Simulation summary

orthorhombic TiSi2N4 (space group Pnma)
functional: r2SCAN
formation energy: -1.33 eV/atom

cubic Fe3CoRh4 (space group Im-3m)
functional: r2SCAN
crystallographic density Dx: 9.95 g/cm3
energy above the lowest-energy combination of other phases: 4 meV/atom
crystal binding energy relative to isolated atoms: 5.24 eV/atom
density of states at the Fermi level: 0.54 per eV per atom

hexagonal CrF3 (space group P6_322)
functional: r2SCAN+U+rVV10
formation energy: -3.03 eV/atom
measured: CrF3 (R-3c): formation enthalpy = -1173 kJ/mol (298 K)

tetragonal V5Ge3 (space group P4/mmm)
functional: r2SCAN
formation energy: -0.15 eV/atom
measured: V5Ge3 (tetragonal, I4/mcm): formation enthalpy = -331.8 kJ/mol (298 K)

trigonal Zr3O (space group P-31m)
functional: r2SCAN
bulk modulus B0: 141 GPa

Ag5S3 (space group P21)
functional: r2SCAN+rVV10
V/N: 20.0 A^3/atom

In3MoO6 (space group P1)
functional: r2SCAN+U
crystallographic density Dx: 6.78 g/cm3
energy above the lowest-energy combination of other phases: 101 meV/atom

cubic In3O4 (space group Fd-3m)
functional: r2SCAN
V/N: 14.2 A^3/atom

trigonal InTaN (space group P-3)
functional: r2SCAN
magnetic moment per atom: 0.00 Bohr magnetons per atom

monoclinic Mn2O3 (space group C2/c)
functional: r2SCAN+U
V/N: 14.2 A^3/atom
measured: Mn2O3 (Ia-3): volume = 10.44 Å³/atom (diffraction)

orthorhombic LuYCo2C2 (space group Pmmm)
functional: r2SCAN
crystallographic density Dx: 7.62 g/cm3
energy above the lowest-energy combination of other phases: 3 meV/atom
crystal binding energy relative to isolated atoms: 5.90 eV/atom
density of states at the Fermi level: 0.27 per eV per atom

tetragonal Li2Nb3O3 (space group I4/mmm)
functional: r2SCAN
site magnetic moment (max.): 0.30 μ_B
volume magnetization μ0M: 0.00 T
spin polarization ratio at the Fermi energy (absolute value): 0.00 %
FM stabilisation energy against the most favourable competing order: -5 meV per magnetic atom

monoclinic Ba3B16O8 (space group C2)
functional: r2SCAN
crystallographic density Dx: 4.33 g/cm3
energy above the lowest-energy combination of other phases: 25 meV/atom
crystal binding energy relative to isolated atoms: 6.38 eV/atom

Fe11V8O30 (space group P-1)
functional: r2SCAN+U
shear elastic modulus: 81 GPa
modulus of elasticity: 210 GPa

orthorhombic Ba2Mn2O5 (space group Ama2)
functional: r2SCAN
bulk modulus B0: 100 GPa

hexagonal FeF3 (space group P6_322)
functional: r2SCAN+U
shear elastic modulus: 44 GPa
modulus of elasticity: 107 GPa

rhombohedral YHfPt6 (space group R-3m)
functional: r2SCAN
magnetic moment per atom: 0.00 Bohr magnetons per atom

monoclinic Ta2S5 (space group Pm)
functional: r2SCAN+rVV10
site magnetic moment (max.): 0.33 μ_B
volume magnetization μ0M: 0.01 T
spin polarization ratio at the Fermi energy (absolute value): 23 %
FM stabilisation energy against the most favourable competing order: -19 meV per magnetic atom

orthorhombic Ta4B3 (space group Cmcm)
functional: PET-MAD, harmonic, on a structure that the potential relaxed and DFT didn't
minimum optical mode frequency at Γ from a machine-learning force field (MLFF, imaginary modes negative): 116 cm^-1
maximum phonon frequency at Γ from a machine-learned interatomic potential (no NAC): 662 cm^-1
lowest vibrational wavenumber among modes that double the unit cell (machine-learned force field, negative when imaginary): 65 cm^-1
most negative phonon frequency (MLIP, 0 if no imaginary modes): 0 cm^-1
upper limit of the phonon spectrum predicted by an ML potential: 679 cm^-1
MLIP-predicted mean phonon wavenumber: 333 cm^-1

trigonal MoMnSb2 (space group P3m1)
functional: r2SCAN+rVV10
crystallographic density Dx: 7.20 g/cm3
energy above the lowest-energy combination of other phases: 62 meV/atom
crystal binding energy relative to isolated atoms: 3.83 eV/atom
density of states at the Fermi level: 0.35 per eV per atom

orthorhombic CoPd11Tl12 (space group Fmmm)
functional: r2SCAN
crystallographic density Dx: 11.86 g/cm3
energy above the lowest-energy combination of other phases: 40 meV/atom
crystal binding energy relative to isolated atoms: 3.30 eV/atom
density of states at the Fermi level: 0.47 per eV per atom

tetragonal ScMn2GaGe (space group I4mm), double counting: fixed, kelvin: 600
functional: r2SCAN+DMFT at 600 K with a fixed double counting
percentage of magnetic-ion-derived states at the poorer edge of the DMFT gap Eg, reported as 0 if Eg is zero or set by a wide band: 0.00 %

cubic YbVO2 (space group Fd-3m)
functional: r2SCAN
magnetic moment per atom: 0.00 Bohr magnetons per atom

tetragonal AgAl2SbSe2 (space group I-4m2)
functional: r2SCAN+rVV10
bulk modulus B0: 59 GPa

triclinic CuAuGeSe3 (space group P-1)
functional: r2SCAN+rVV10
crystallographic density Dx: 6.61 g/cm3
energy above the lowest-energy combination of other phases: 72 meV/atom
crystal binding energy relative to isolated atoms: 3.52 eV/atom

(100)-oriented monoclinic BiSb surface (space group C2/m)
functional: r2SCAN+D4
WF: 4.07 eV

cubic Fe2CuGe (space group F-43m)
functional: r2SCAN
site magnetic moment (max.): 2.82 μ_B
volume magnetization μ0M: 0.00 T
spin polarization ratio at the Fermi energy (absolute value): 0.00 %
FM stabilisation energy against the most favourable competing order: -14 meV per magnetic atom

(210)-oriented tetragonal Zr4MnSi surface (space group P4/mcc)
functional: r2SCAN
γ_surf: 2.02 J/m²

Be2C (space group Fm-3m)
functional: r2SCAN
formation energy: -0.27 eV/atom
measured: formation enthalpy = -27.06 kcal/mol, or -0.3911 eV/atom (298 K)

cubic Li2Pd (space group Fm-3m)
functional: r2SCAN
crystallographic density Dx: 3.79 g/cm3
crystal binding energy relative to isolated atoms: 2.49 eV/atom
density of states at the Fermi level: 0.149 per eV per atom

monoclinic Si8C3F22 (space group C2)
functional: HSE06
computed minimum direct band gap: 7.76 eV

orthorhombic TiRuTeO7 (space group Pmn2_1)
functional: r2SCAN+rVV10
crystallographic density Dx: 5.14 g/cm3
energy above the lowest-energy combination of other phases: 189 meV/atom
crystal binding energy relative to isolated atoms: 5.01 eV/atom
density of states at the Fermi level: 0.11 per eV per atom